## antifluorite Be2C
revTPSS results
volume: 7 Å³/atom
observed: volume = 6.77 Å³/atom (diffraction)

## FeB-type YNi
PBE+D3 results
formation energy: -0.4 eV/atom

## Ta2AlC MAX phase
PBE0 results
bulk modulus: 206 GPa
observed: bulk modulus = 251 GPa (MAX phase)

## gillespite I (BaFeSi4O10)
vdW-DF2 results
elastic constant C33: 88.8 GPa
elastic constant C44: 19.3 GPa
elastic constant C66: 38.6 GPa

## SrCu2O2 [I41/amd]
RPBE results
calculated least direct gap: 1.73 eV
observed: optical gap = 3.34 eV (at an unstated temperature, by spectroscopic ellipsometry, on a polycrystal)

## rhombohedral ScCl3 [R-3]
r2SCAN+D4 results
lattice constant a: 6.372 Å
lattice constant c: 17.803 Å
observed: a = 6.378, c = 17.79 Å (293 K, diffraction)

## rock-salt KCl [Fm-3m]
BEEF-vdW results
volume: 33 Å³/atom
observed: volume = 31.08 Å³/atom (298 K, diffraction)

## hexagonal LuCo3B2 [P6/mmm]
RPBE results
longitudinal speed of sound: 6.23 km/s
transverse speed of sound: 3.62 km/s
Debye temperature: 539 K
observed: Debye temperature = 476 K (calorimetric, specific heat)

## chalcopyrite CuAlSe2 [I-42d]
BLYP results
formation energy: -0.8 eV/atom

## monoclinic CaB4O7 [P21/c]
AM05 results
lattice constant a: 7.885 Å
lattice constant b: 9.873 Å
lattice constant c: 14.459 Å
cell angle β: 120.79 degrees

## monoclinic KPb2Cl5 [P21/c], structure relaxed with r2SCAN+rVV10
G0W0@r2SCAN, plus r2SCAN's shift by spin-orbit coupling results
remark: it relaxed far from the starting structure
calculated band gap: 5.0 eV
observed: band gap = 4.79 eV (monoclinic)

## orthorhombic LuNiSi3 [Cmmm]
r2SCANh results
volume: 16 Å³/atom